Computed values

| compound | space group | experiment | theory | volume [Å³/atom] |
|---|---|---|---|---|
| wurtzite GaN | P63mc | volume 11.52 Å³/atom (diffraction) | PBEsol, at 300 K with vibrations, on the crystal relaxed again in that | 11.5 |